Calculations on Cu4ZrIn in F-43m with WC (remark: without LO-TO splitting) yield a highest zone-center phonon frequency of 330 cm⁻¹.
Calculations on W2TiO8 in P-3m1 (same cell size and shape as HfW2O8) with PET-OMat-S+D3(BJ) (machine-learned potential) (remark: without LO-TO splitting) yield a highest zone-center phonon frequency of 960 cm⁻¹.
Calculations on TlNbO3 in P4mm with DFT (r2SCAN) (remark: without LO-TO splitting) yield a highest zone-center phonon frequency of 843 cm⁻¹.
With vdW-DF3-opt2, we obtain for LaCaS2 in P4/mmm (remark: without LO-TO splitting) a highest zone-center phonon frequency of 278 cm⁻¹.
Calculations on Ru2MoW in P4/mmm with DFT (r2SCAN) (remark: without LO-TO splitting) yield a highest zone-center phonon frequency of 216 cm⁻¹.
With DFT (r2SCAN), we obtain for ReB2-type RuB2 in P63/mmc (remark: without LO-TO splitting) a highest zone-center phonon frequency of 701 cm⁻¹.
Calculations on Ga2SiS in I-42d with PET-OMAD-S+D3(BJ) (machine-learned potential) (remark: without LO-TO splitting) yield a highest zone-center phonon frequency of 416 cm⁻¹.
With DFT-PBEsol, we obtain for GeSi3C3Sn in Cm (remark: without LO-TO splitting) a highest zone-center phonon frequency of 725 cm⁻¹.
Calculations on H4GeNCl3 in R3 with DFT (LDA) (remark: without LO-TO splitting) yield a highest zone-center phonon frequency of 3248 cm⁻¹.
Calculations on Ag2RhTi in I4/mmm with PET-OMat-S (machine-learned potential) (remark: without LO-TO splitting) yield a highest zone-center phonon frequency of 220 cm⁻¹.
With DFT-PBEsol, we obtain for AgVF6 in C2/m (+2% uniaxial strain along [010], other dimensions held) (remark: without LO-TO splitting) a highest zone-center phonon frequency of 620 cm⁻¹.
Calculations on Ir2FeMo in I-4m2 with hybrid DFT (HSE06) (remark: without LO-TO splitting) yield a highest zone-center phonon frequency of 208 cm⁻¹.
As measured, unstrained ZrS2 (P-3m1) has a highest zone-centre phonon of 335 cm⁻¹ (Raman at room temperature). Calculations on ZrS2 in P63mc (uniaxial strain ε = +1% along [11-20]) with r2SCAN+D3(BJ) (remark: without LO-TO splitting) yield a highest zone-center phonon frequency of 350 cm⁻¹.
Calculations on TiGeO4 in I-4m2 (-1.2% equibiaxial strain in (110)) with SevenNet-l3i5 (machine-learned potential) (remark: without LO-TO splitting) yield a highest zone-center phonon frequency of 687 cm⁻¹.
Calculations on LuTaS4 in P2/c with DFT-PBEsol (remark: without LO-TO splitting) yield a highest zone-center phonon frequency of 431 cm⁻¹.
Calculations on Cd2BeSTe2 in P63mc with DFT-PBEsol (remark: without LO-TO splitting) yield a highest zone-center phonon frequency of 578 cm⁻¹.